Calculated properties

hybrid DFT (HSE06) gives TiGe (Cmcm) (on the lattice of ZrGe) a lowest optical phonon at the zone centre (negative if imaginary) of -57.90 cm⁻¹.
DFT (PBEsol) predicts that GaAl3N3P (Cm) (-1.5% biaxial strain in the (010) plane) (remark: without LO-TO splitting) has a top optical phonon of 655 cm-1.
DFT (PBEsol) predicts that La2AlGa (Amm2) (remark: without LO-TO splitting) has a top optical phonon of 286 cm-1.
hybrid DFT (HSE06) predicts that V5Pd intermetallic (Cmmm, orthorhombic) (at a pressure of 3 GPa) has a calculated band gap of 0.00 eV.
DD-r2SCANH predicts that CsK2TlF4 (Cm) has a calculated band gap of 7.04 eV.
DFT (PBEsol) predicts that the titanium tungsten silicide TiW3Si8 (Pmmm, orthorhombic) (remark: without LO-TO splitting) has a top optical phonon of 436 cm-1.
DFT (PBEsol) predicts that the titanium rhodium platinum silicide Ti2RhPtSi2 (P-6m2, hexagonal) has a bulk modulus of 202 GPa.
As measured, unstrained SnTe (Fm-3m) has a volume of 31.55 Å³/atom (diffraction). PET-MAD-S 1.6 (machine-learned potential) gives rock-salt SnTe (Fm-3m, cubic) (uniaxially strained by +1% along [110]) a volume of 32.7 Å³/atom.
DFT (LDA) gives LaHgPO (P4/nmm, tetragonal) (remark: doubtful: it includes the strain energy of another functional's geometry) an energy of formation of -1.81 eV/atom.
hybrid DFT (HSE06) predicts that TiRhBi (F-43m) (remark: doubtful: it includes the strain energy of another functional's geometry) has an energy of formation of -0.73 eV/atom.
DFT (PBEsol) gives TaNb4Mo intermetallic (Cmmm, orthorhombic) (uniaxially strained by -2% along [100]) a calculated band gap of 0.00 eV.
DFT (PBEsol) gives Mo3In (Pm-3n) a bulk modulus of 228 GPa.
DFT (r2SCAN) gives AgCuHgGeSe4 (I-4, tetragonal) (remark: without LO-TO splitting) a top optical phonon of 260 cm-1.
PET-OMat-S+D3(BJ) (machine-learned potential) gives Ga3Al2PAs4 (R3m, rhombohedral) (uniaxially strained by -2.4% along [11-20]) a volume of 22.0 Å³/atom.
DFT (r2SCAN) gives the lanthanum zirconium nitride La2ZrN3 (P-3m1, trigonal) a volume of 15.8 Å³/atom.
DFT (r2SCAN) predicts that AlLa intermetallic (Pm-3m, cubic) (same cell size and shape as MgLa) has a density of states within about 0.2 eV of the Fermi level of 0.397 states/eV per atom, a mean Fermi velocity of 5.085 10⁵ m/s, a Drude plasma energy (mean over directions) of 3.115 eV and a resistivity times mean free path, ρλ (mean over directions) of 33.12 10⁻¹⁶ Ω m².